{"formula": "Ti2NbZrSi4", "sg": "Pm", "xc": "AM05", "calculated VBM–CBM gap [eV]": 0.00}
{"formula": "ZnCdMn2O4", "sg": "I-42m", "xc": "PET-OMat-S (machine-learned potential)", "remark": "not the ground state", "V/N [A^3/atom]": 14.3}
{"formula": "arsenopyrite-type FeAsTe", "case": "-1% uniaxial strain along [010]", "xc": "HISS", "calculated VBM–CBM gap [eV]": 1.81}
{"formula": "InNbHf", "sg": "I4mm", "xc": "mBEEF", "density of states within about 0.2 eV of the Fermi energy [states/eV per atom]": 0.990, "average Fermi velocity [10⁵ m/s]": 2.594}
{"formula": "W3Mo3Nb4Ta2", "sg": "Cm", "xc": "TM", "remark": "doubtful: it includes the strain energy of another functional's geometry", "E_form [eV per atom]": -0.07}
{"formula": "PbVZr", "sg": "I4/mmm", "xc": "PET-MAD-S 1.6 (machine-learned potential)", "remark": "without LO-TO splitting", "highest optical phonon frequency at Γ [cm^-1]": 251}
{"formula": "Al5InSb6", "sg": "C222", "xc": "DD-RSH-CAM", "calculated VBM–CBM gap [eV]": 1.64}
{"formula": "GaP (gallium(III) phosphide)", "sg": "I4/m", "case": "at 1 GPa", "experimental value": "GaP (F-43m) at ambient pressure: volume 20.24 Å³/atom (diffraction)", "xc": "PET-MAD-S 1.6 (machine-learned potential)", "V/N [A^3/atom]": 18.1}
{"formula": "PtRh2V", "sg": "P4/mmm", "xc": "HSE", "calculated VBM–CBM gap [eV]": 0.00}
{"formula": "CrMoV2", "sg": "Fm-3m", "case": "-0.75% uniaxial strain along [110]", "xc": "GGA-PBEsol", "density of states within about 0.2 eV of the Fermi energy [states/eV per atom]": 0.797, "average Fermi velocity [10⁵ m/s]": 5.347}
{"formula": "Ti5Pd", "sg": "P4/mmm", "xc": "HSE", "density of states within about 0.2 eV of the Fermi energy [states/eV per atom]": 0.699}
{"formula": "beta-Ge3N4", "sg": "P63/m", "case": "-3% biaxial strain in the (10-10) plane", "xc": "GGA-PBEsol", "calculated min. direct gap [eV]": 2.266}